Calculations on monoclinic ScTaO<sub>4</sub> [#12] with MACE-MPA-0 (machine-learned potential) yield a volume per atom of 14.0 Å³ per atom.

With MACE-MPA-0 (machine-learned potential), we obtain for orthorhombic MnFeNi<sub>2</sub> [#47] (remark: not the ground state) a volume per atom of 11.6 Å³ per atom.

Calculations on zinc-blende SiGe [F-43m] with PET-MAD-S 1.6 (machine-learned potential) yield a volume per atom of 21.4 Å³ per atom.

With PBEsol, we obtain for rhombohedral Al<sub>2</sub>CTe [#160] a volume per atom of 19.0 Å³ per atom.

Calculations on orthorhombic YGaScInN<sub>4</sub> [#25] with SevenNet-0 (machine-learned potential) yield a volume per atom of 12.4 Å³ per atom.

In experiments on C (Fmmm), the volume is 8.74 Å³/atom (diffraction). Calculations on orthorhombic C [#69] with r²SCAN+rVV10 yield a volume per atom of 8.8 Å³ per atom.

When Ag (Fm-3m) is measured, the volume is 17.05 Å³/atom (293 K, diffraction). Calculations on tetragonal Ag [#139] with SevenNet-0 (machine-learned potential) yield a volume per atom of 18.1 Å³ per atom.

Calculations on rhombohedral MgZn<sub>2</sub>O<sub>3</sub> [#146] with SevenNet-0 (machine-learned potential) yield a volume per atom of 12.3 Å³ per atom.

Measurements on NaBr (Fm-3m) find a volume of 26.64 Å³/atom (diffraction). Calculations on NaCl-type NaBr with PBEsol yield a volume per atom of 25.9 Å³ per atom.

Calculations on monoclinic ScInAl<sub>2</sub>Zn<sub>2</sub>O<sub>8</sub> [#6] with WC yield a volume per atom of 11.1 Å³ per atom.

In the lab, Cd (P63/mmc) shows a volume of 21.59 Å³/atom (diffraction). Calculations on fcc Cd with r2SCAN yield a volume per atom of 21.8 Å³ per atom.

Calculations on rhombohedral ScGa<sub>3</sub>O<sub>6</sub> [#146] with PBE yield a volume per atom of 10.5 Å³ per atom.